First-principles data

| crystal | space group | observed | method | result |
|---|---|---|---|---|
| ytterbium nickel carbide (Yb4Ni13C4) | Cmmm | - | r2SCAN | electrons per atom (filled shells, Yb 5d) 2.2; band centre from the Fermi level (filled shells, Yb 5d) -3.17 eV; electrons per atom (filled shells, Yb 4f) 13.5; band centre from the Fermi level (filled shells, Yb 4f) -1.00 eV; electrons per atom (filled shells, Ni 3d) 8.8; band centre from the Fermi level (filled shells, Ni 3d) -2.06 eV |
| rhodium gold germanide (Rh3AuGe4) | Pm | - | r2SCAN | electrons per atom (filled shells, Ge 4p) 2.6; band centre from the Fermi level (filled shells, Ge 4p) -4.01 eV |
| lanthanum nitride (LaN) | Pmmn | LaN (Fm-3m): bulk modulus = 135.5 GPa (powder, high-pressure XRD) | r2SCAN | gap slope with pressure -57.2 meV/GPa; theoretical gap slope with log volume 6.90 eV; theoretical least direct gap slope with log volume 7.45 eV; hydrostatic bulk modulus 121 GPa |
| potassium zinc hafnium oxide (K2ZnHfO4) | I-4 | - | r2SCAN | electron mass (in the ab plane) 0.50 m_e; electron mass (along c) 0.49 m_e |